How well do first-principles methods describe C2H7I3N2O2 (P21/c)?

Volume
- calculated, r²SCAN+rVV10: 15.54 Å³/atom
- measured: 15.95 Å³/atom (100 K, diffraction)